Calculated properties

[SevenNet-l3i5 (machine-learned potential)] Cu5Ni6Rh (Immm): volume = 11.5 Å³/atom
[PBEsol] LiNa3Se4 (Amm2): volume = 27.5 Å³/atom
[PBEsol] CSnY2 (P63/mmc), uniaxial strain ε = -2.4% along [11-20]: volume = 21.5 Å³/atom
[PBEsol] Ga2Se2Te (I41md), +0.5% biaxial strain in the (100) plane: volume = 28.5 Å³/atom [expt.: unstrained Ga2Se2Te (I41md): volume = 28.26 Å³/atom (diffraction)]
[PBEsol] Sn3GeTe4 (P2/c): volume = 29.7 Å³/atom
[r2SCAN] IrPt3W4 (Fmm2), uniaxial strain ε = +1.6% along [010]: volume = 15.3 Å³/atom
[PBEsol] As6Mo2NbTa (Cm), at p = 3 GPa: volume = 17.3 Å³/atom
[PET-OMat-S (machine-learned potential)] Al3B3N3P2Sb (P31m), (0001) biaxial strain, ε = +0.75%: volume = 12.7 Å³/atom